Computed values

SCAN predicts that CsCl-type SnSb has an average volume per atom of 26.9 Å3/atom. In experiments on SnSb (Fm-3m), the volume is 28.79 Å³/atom (diffraction).
WC gives trigonal Sn₂GeC (P3m1, #156) an average volume per atom of 21.7 Å3/atom.
PBEsol gives B2 AuZn (+1% (001) biaxial strain) an average volume per atom of 15.3 Å3/atom. As measured, unstrained AuZn (Pm-3m) has a volume of 15.48 Å³/atom (diffraction).
AM05 gives cubic SrTiO₃ (Pm3̄m, #221) an average volume per atom of 11.9 Å3/atom. Experimentally, it has a volume of 11.91 Å³/atom (diffraction).
PET-OMat-S (machine-learned potential) gives tetragonal PdNi₆Al (P4/mmm, #123) (-0.8% (001) biaxial strain) an average volume per atom of 11.5 Å3/atom.
PET-OMat-S (machine-learned potential) gives monoclinic Pb₆S₃SeTe₂ (P2/m, #10) (+1.5% (001) biaxial strain) an average volume per atom of 30.7 Å3/atom.
PBEsol predicts that rhombohedral SnGeSi₈ (R3m, #160) (+0.75% (0001) biaxial strain) has an average volume per atom of 21.9 Å3/atom.
PBEsol gives spinel Mg₂GeO₄ an average volume per atom of 10.1 Å3/atom. When it is measured, the volume is 10.01 Å³/atom (diffraction).
PBE+D3(BJ) gives β-GaS (P6₃/mmc, #194) (+3% (0001) biaxial strain) an average volume per atom of 22.4 Å3/atom. When unstrained GaS (P63/mmc) is measured, the volume is 21.57 Å³/atom (diffraction).
r2SCAN predicts that defect pyrochlore AgTaO₃ (+2.4% (110) biaxial strain) has an average volume per atom of 14.6 Å3/atom. As measured, unstrained AgTaO3 (R3c) has a volume of 12.10 Å³/atom (diffraction).
PBE gives orthorhombic AlNbO₄ (Cmmm, #65) (uniaxial strain ε = +3% along [001]) an average volume per atom of 10.7 Å3/atom.
LDA gives tetragonal IrCoAl₂ (P4/mmm, #123) an average volume per atom of 12.1 Å3/atom.